First-principles data

Janus PtSSe, sheet, 2 layers | PBE (remark: doubtful) | ionisation energy: 5.52 eV
chalcopyrite CuAlS2 (I-42d) | PBEsol | volume: 18.2 Å^3/atom [lab value: volume = 18.38 Å³/atom (diffraction)]
titanium orthosilicate (#65), (100) face, 9.4 Å film | PBEsol | ionisation energy: 7.52 eV
GeSb2Se2Te2 (R3m), sheet, 2 layers | rev-vdW-DF2 | mean nearest-neighbour (NN) spacing: 2.872 Å | out-of-plane distance between the outermost atoms: 24.11 Å | average layer-to-layer distance: 13.41 Å